Simulation summary

At the BEEF-vdW level, PbRb4P2 (R-3m) shows a calculated band gap of 0.00 eV.

According to r2SCAN+D3(BJ)-ATM, Al2MgO4 (Cmcm) (+1% axial strain in the [001] direction) has a cell volume per atom of 8.5 Å^3/atom. As measured, unstrained Al2MgO4 (Fd-3m) has a volume of 9.45 Å³/atom (diffraction).